{"formula": "silver gold iodide AgAu4I5", "sg": "C222_1", "xc": "HSE", "remark": "relaxed again to a b axis 9% longer than its try's", "HSE06-calculated position of the strongest infrared absorption line [cm⁻¹]": 204, "band strength A of the most intense infrared absorption with the HSE06 hybrid functional [km/mol per formula unit]": 31, "volume-normalized sum of all IR mode intensities calculated with HSE06 [km/mol per Å³]": 0.35, "relative contribution of the most intense peak to the total infrared intensity at the HSE06 level [%]": 22, "maximum phonon frequency ω_max at Γ (HSE06, no NAC) [cm⁻¹]": 205}
{"formula": "delafossite CuInO2", "sg": "R-3m", "xc": "HSE", "HSE06-calculated position of the strongest infrared absorption line [cm⁻¹]": 373, "band strength A of the most intense infrared absorption with the HSE06 hybrid functional [km/mol per formula unit]": 1107, "volume-normalized sum of all IR mode intensities calculated with HSE06 [km/mol per Å³]": 32.23, "relative contribution of the most intense peak to the total infrared intensity at the HSE06 level [%]": 63, "maximum phonon frequency ω_max at Γ (HSE06, no NAC) [cm⁻¹]": 675, "measured": "highest zone-centre phonon 678 cm⁻¹ (3-layer polytype, powder, Raman)"}
{"formula": "lithium uranium nitride Li3UN3", "sg": "Pm-3m", "xc": "HSE", "HSE06-calculated position of the strongest infrared absorption line [cm⁻¹]": 550, "band strength A of the most intense infrared absorption with the HSE06 hybrid functional [km/mol per formula unit]": 8399, "volume-normalized sum of all IR mode intensities calculated with HSE06 [km/mol per Å³]": 191.11, "relative contribution of the most intense peak to the total infrared intensity at the HSE06 level [%]": 54, "maximum phonon frequency ω_max at Γ (HSE06, no NAC) [cm⁻¹]": 550}
{"formula": "cesium cerium oxide Cs2CeO3", "sg": "Cmc2_1", "xc": "HSE", "remark": "with a line 88% as strong at 239 cm⁻¹", "HSE06-calculated position of the strongest infrared absorption line [cm⁻¹]": 446}